DFT results

Sc2BiFeO6 (Cm), +1% biaxial strain in the (001) plane | PET-OMat-S (machine-learned potential) | cell volume per atom: 18.2 Å3/atom
rock-salt ZnTe | PBEsol | cell volume per atom: 22.7 Å3/atom; vs experimental value: ZnTe (F-43m): volume = 28.22 Å³/atom (diffraction)